compound	space group	functional	remark	result	measured
rock-salt MnO	Fm-3m	revPBE+D3	D3 may have made this false	volume 11.1 Å3/atom	volume 10.96 Å³/atom (diffraction)
strontium yttrium niobate (Sr₂YNbO₆)	P2₁/c, No. 14	DFT (LDA)	-	ε(0) 29.1	static permittivity 32 (ceramic, microwave frequency)
PrRu4P12	Im-3	vdW-DF3-opt2	4f moments left out	net spin moment 0.00 μ_B/atom	-
IrSb3	Im-3	AM05	-	volume 24.9 Å3/atom	volume 24.73 Å³/atom (diffraction)
orthoferrite SmFeO₃	Pnma, No. 62	revTPSS	-	volume 11.6 Å3/atom	volume 11.64 Å³/atom (296 K, diffraction)
cubic cesium lead chloride	-	HSE06+D3	-	elastic stiffness coefficient c33 60.1 GPa; elastic stiffness coefficient c44 5.4 GPa; elastic stiffness coefficient c66 5.4 GPa	C44 5.04 GPa (by ultrasound)
Zn₂Ca	Imma, No. 74	PBE0	-	elastic stiffness coefficient c33 68.6 GPa; elastic stiffness coefficient c44 20.0 GPa; elastic stiffness coefficient c66 19.3 GPa	-
potassium dimolybdate (K₂Mo₂O₇)	P1̄, No. 2	PBE+U	of the electrons alone, at long wavelengths	n 1.77; optical anisotropy Δn 0.224	-
perovskite TiYO₃	Pnma, No. 62	r2SCAN+U	the highest polar mode's	transverse optical phonon frequency at the Γ point 553 1/cm	-
Heusler MnRh₂Ge	Fm3̄m, No. 225	B3LYP	-	formation energy from the elements -0.67 eV per atom	-
InNaTe₂	I4/mcm, No. 140	rev-vdW-DF2	-	formation energy from the elements -0.56 eV per atom	-
LaSbS₂Br₂	P2₁/c, No. 14	DFT-PBE	-	theoretical band-gap energy 2.18 eV	-
cadmium tin phosphide chalcopyrite	-	vdW-DF2	-	lattice parameter a 6.146 Å; length of lattice vector c 12.024 Å	a = 5.9, c = 11.513 Å (X-ray diffraction)
B20 AlPt	-	rev-vdW-DF2	-	lattice parameter a 4.896 Å	a = 4.864 Å (FeSi type (B20))
cubic nickel diselenide	-	B3LYP	-	theoretical band-gap energy 1.89 eV	-
NaGe₃P₃	Pmc2₁, No. 26	revPBE	-	formation energy from the elements -0.19 eV per atom	-